compound & space group & case & theory & remark & result & measured \\
\hline
InGaB2N4 & Pm & - & DFT-LDA & - & hole effective mass (harmonic mean over directions) 0.488 mₑ & - \\
Li2CO3 & C2/m & - & rSCAN & - & calculated E$_{gap}$ 5.1 eV & Li2CO3 (C2/c): optical gap 7.5 eV (roughly, between 7.1 and 7.6 eV by the onset's assumed shape, at 295 K, by reflection electron energy loss spectroscopy) \\
rhombohedral Li$_2$BiNbO$_6$ & #146 & - & MACE-MPA-0 (machine-learned potential) & - & formation energy from the elements -2.0 eV per atom & - \\
orthorhombic VTa$_2$NbSe$_8$ & #47 & - & DFT-LDA & - & magnetic moment 0.1 μB per atom & - \\
CoCu2Al3 & Fmm2 & at 10 GPa & PW91 & - & N(E) within ~0.2 eV of E$_F$ 0.447 states/eV per atom & - \\
cubic perovskite BaVO$_3$ & - & - & DFT (PBE) & - & mean atomic volume 13 Å3/atom & - \\
orthorhombic Pd$_2$SnGe & #31 & ε_[100] = -2%, uniaxial & rVV10 & - & calculated E$_{gap}$ 0.0 eV & - \\
orthorhombic Ge$_2$Si & #44 & under 4 GPa & DFT-LDA & - & mean atomic volume 20 Å3/atom & - \\
tetragonal Co$_4$NiSi$_{10}$ & #139 & - & PET-OMat-S (machine-learned potential) & without LO-TO splitting & highest-frequency Γ mode without LO–TO splitting 380 cm-1 & - \\
orthorhombic titanium nickel stannide (TiNiSn) & #38 & - & DFT-LDA & - & formation energy from the elements -0.2 eV per atom & - \\
tetragonal lutetium(III) oxide (Lu$_2$O$_3$) & #115 & - & r2SCAN meta-GGA & - & mean atomic volume 15 Å3/atom & Lu2O3 (I213): volume 14.02 Å³/atom (diffraction) \\
rhombohedral MgZnO$_2$ & #160 & -1.6% isotropic strain within the (0001) plane & HSE06@PBE & - & calculated E$_{gap}$ 3.5 eV & Mg0.5Zn0.5O (alloy): band gap 4.5 eV (film, metastable solid solution) \\
GeSiCSn & R3m & +2% uniaxial strain along [0001], other dimensions held & DFT (PBEsol) & - & mean distance to the closest neighbouring atom 2.106 Å; shortest Si nearest-neighbour distance 1.904 Å; first-shell Si bond distance (max.) 1.904 Å & - \\
monoclinic Hf$_5$SnN$_6$ & #12 & -2.4% isotropic strain within the (010) plane & DFT (PBEsol) & - & mean atomic volume 12 Å3/atom & - \\
cubic hafnium oxysulfide (HfOS) & #198 & - & DFT (PBE) & - & mean atomic volume 16 Å3/atom & - \\
zinc-blende CdTe & F-43m & -0.5% uniaxial strain along [111] & DFT (PBEsol) & - & calculated E$_{gap}$ 0.6 eV & unstrained CdTe (F-43m): band gap 1.5 eV (bulk) \\